We ran HSE06 on Cd2HgS3 [P3m1] and found that its calculated minimum direct energy gap is 1.053 eV.
When rhombohedral CdMgSeTe [No. 160] (+2% (10-10) biaxial strain, out-of-plane dimension fixed) is calculated with GW (G₀W₀@r2SCAN), the calculated minimum direct energy gap is 1.984 eV.
When distorted-rutile niobium(IV) oxide [No. 88] (under an applied pressure of 1.5 GPa) is calculated with HLE17, the calculated minimum direct energy gap is 0.766 eV.
When rhombohedral ScY$_3$O$_6$ [No. 148] (+2.25% (10-10) biaxial strain) is calculated with DD-r2SCANH, the calculated minimum direct energy gap is 6.917 eV.
When monoclinic C$_4$H$_8$N$_2$OS [No. 14] is calculated with GAM, the calculated minimum direct energy gap is 2.882 eV.
When rhombohedral ordered Cd$_{0.25}$Hg$_{0.75}$S [No. 160] (+2.4% axial strain in the [11-20] direction) is calculated with r2SCAN (remark: doubtful: the gap is so narrow that the bands may be crossed or inverted), the calculated minimum direct energy gap is 0.042 eV.
We ran LC-ωPBE on rhombohedral BiInCs$_2$I$_6$ [No. 146] and found that its calculated minimum direct energy gap is 6.723 eV.
When rhombohedral indium gallium zinc oxide (InGaZnO$_4$) [No. 160] is calculated with HSE06, the calculated minimum direct energy gap is 3.010 eV. Measurements on InGaZnO4 (R-3m) find a band gap of 3.27 eV (powder, optical gap).
When Cs2Pb2STe2 [C2/m] is calculated with HSE06, the calculated minimum direct energy gap is 1.792 eV and the harmonic mean of the directional hole effective masses is 1.013 m_e.
We ran GLLB-SC on tetragonal copper zinc tin sulphide (Cu$_2$ZnSnS$_4$) [No. 82] (-3.6% axial strain in the [110] direction) and found that its calculated minimum direct energy gap is 1.306 eV.
When ScAl3BN5 [R3m] is calculated with PBEsol, the calculated minimum direct energy gap is 3.026 eV.
When Cs2NaSbO4 [I-4] (at 0.5 GPa) is calculated with mTASK, the calculated minimum direct energy gap is 5.276 eV.
When cubic beryllium telluride (BeTe) [No. 216] (+1.2% axial strain in the [110] direction) is calculated with HSE06, the calculated minimum direct energy gap is 4.383 eV, the harmonic mean of the directional hole effective masses is 0.282 m_e, the energy difference ΔE with respect to the unstrained lattice is 1.073 meV per atom and the longitudinal stress in uniaxial tension (+) or compression (−) is 1.278 GPa. Experiment gives unstrained BeTe (zinc blende, F-43m) a smallest direct gap of 4.1 eV (300 K, optical reflection).
We ran HSE06 on CaBr2 [R-3m] (on the lattice of SrBr2) and found that its calculated minimum direct energy gap is 5.239 eV.
We ran HSE06 on monoclinic BaSbO$_3$ [No. 12] and found that its calculated minimum direct energy gap is 2.769 eV. As measured, BaSbO3 (breathing-distorted cubic perovskite, Fm-3m) has a smallest direct gap of 2.54 eV (powder, 300 K, diffuse reflectance spectroscopy).
When monoclinic Mo$_3$S$_4$Se$_2$ [No. 8] (+3% (001) biaxial strain) is calculated with rev-vdW-DF2, the calculated minimum direct energy gap is 1.194 eV.